Benchmark for C5H11N13O7 (P-1)

Volume. Calculations give 8.82 Å³/atom with r2SCAN+rVV10. Experiment gives 9.30 Å³/atom (160 K, diffraction).